First-principles data

## zincblende InP(110) (F4̄3m), 6.2 Å thick layer
HSE06@PBE results
conduction band minimum below the vacuum level: 4.40 eV
experimental value: electron affinity = 4.4 eV ((110) face, derived from the photoelectric threshold)

## TaNbAsP (Pc), (010) surface, 14.3 Å film
RPBE results
conduction band minimum below the vacuum level: 3.99 eV

## C(111) (Fd3̄m), 10.3-Å-thick slab passivated with hydrogen
DFT (PBEsol) results
conduction band minimum below the vacuum level: 0.78 eV

## wurtzite AlN (P63mc), (10-10) surface, 10.8 Å film
HSE06@PBE results
conduction band minimum below the vacuum level: 2.57 eV
experimental value: AlN (P63mc): electron affinity = 1.9 eV